DFT results

PET-MAD-S 1.6 (machine-learned potential) predicts that ScCuS2 [P3m1] has a volume of 18 Å³/atom. As measured, it has a volume of 18.40 Å³/atom (diffraction).

GFN1-xTB (tight binding) predicts that hexagonal close-packed Sn has a volume of 20 Å³/atom. Measurements on Sn (I41/amd) find a volume of 27.06 Å³/atom (298 K, diffraction).

LDA gives tetragonal Nb2HfCN2 [#139] a volume of 11 Å³/atom.

PBE gives antifluorite Ir2P a volume of 15 Å³/atom. In the lab, it shows a volume of 14.19 Å³/atom (diffraction).